Computed values

formula & space group & case & method & remark & electron affinity [eV] & measured \\
\hline
powellite (MoCaO$_{4}$) & - & (001)-oriented surface, t$_{film}$ = 5.7 Å & DFT-PBEsol & - & 3.73 & - \\
Sc4YN5 & C2/m & (100) surface, 18.8 Å film & DFT (r2SCAN) & - & 3.33 & - \\
Al$_{2}$AsP & P3m1, trigonal & (11$\bar{2}$0)-oriented surface, t$_{film}$ = 5.9 Å & HSE06@PBE & - & 4.20 & - \\
GeTiO3 & - & Sb substituting for Ge in a sheet, 16.7% Sb & DFT-PBEsol & doubtful & 3.60 & - \\
BiAgPCl & R3m, rhombohedral & isolated sheet, thickness 1 layer & r²SCAN+D4 & doubtful & 3.54 & - \\
ZrGeTe$_{4}$ & Cmc2$_{1}$, orthorhombic & (110)-oriented surface, t$_{film}$ = 3.8 Å & HSE06@PBE & - & 3.52 & - \\
InGaAlP3 & P3m1 & (11-20) surface, 8.0 Å film & WC & - & 4.13 & - \\
ZnMgO$_{2}$ & Pmn2$_{1}$, orthorhombic & (100)-oriented surface, t$_{film}$ = 5.0 Å & DFT-PBE & - & 3.48 & - \\
ZnMg$_{3}$S$_{4}$ & P$\bar{6}$m2, hexagonal & (11$\bar{2}$0)-oriented surface, t$_{film}$ = 6.3 Å & DFT-PBEsol & - & 3.42 & - \\
W$_{4}$SSe$_{7}$ & Cm, monoclinic & isolated sheet, 2L & HSE06@PBE & doubtful & 3.18 & - \\
Ca$_{2}$SrF$_{6}$ & P$\bar{3}$m1, trigonal & (10$\bar{1}$0)-oriented surface, t$_{film}$ = 6.8 Å & PW91 & - & 0.89 & - \\
NiPS$_{3}$ & - & isolated sheet & DFT (r2SCAN) & not the ground state & 4.93 & - \\
Zn$_{2}$BaAs$_{2}$ & Pnma, orthorhombic & (010)-oriented surface, t$_{film}$ = 6.3 Å & DFT (LDA) & - & 3.74 & - \\
CdHgSeTe & R3m, rhombohedral & (11$\bar{2}$0)-oriented surface, t$_{film}$ = 6.8 Å & DFT-PBE & - & 4.20 & - \\
Ca2SbCl & P3m1 & (11-20) surface, 4.6 Å film & HSE06@PBE & - & 2.45 & - \\
KHS & P2$_{1}$/m, monoclinic & (110)-oriented surface, t$_{film}$ = 9.5 Å & PBE+D3(BJ) & - & 1.36 & - \\
AlGa2As3 & P3m1 & (11-20) surface, 4.0 Å film & HSE06@PBE & - & 3.37 & - \\
MgCdS2 & P3m1 & (11-20) surface, 8.2 Å film & HSE06@PBE & - & 3.56 & - \\
Sb$_{2}$SeTe$_{2}$ & R3m, rhombohedral & isolated sheet, 3L & DFT (LDA) & doubtful & 5.39 & - \\
SnMg$_{2}$SiN$_{4}$ & I$\bar{4}$, tetragonal & (100)-oriented surface, t$_{film}$ = 11.8 Å & DFT-PBEsol & - & 5.09 & - \\
orthorhombic GeSe & - & isolated sheet, 2L & HSE06@PBE & - & 3.30 & GeSe (Pnma): electron affinity = 4.27 eV (ionisation energy less the band gap) \\
Pt$_{2}$SSe$_{3}$ & Pm, monoclinic & isolated sheet, 2L & rev-vdW-DF2 & doubtful & 4.71 & - \\
GeSiO4 & P21 & (001) surface, 14.1 Å film & DFT-PBEsol & - & 5.40 & - \\
beta-GaSe & - & isolated sheet, 3L & HSE06@PBE & - & 3.68 & GaSe (phase not stated): electron affinity = 3.35 eV \\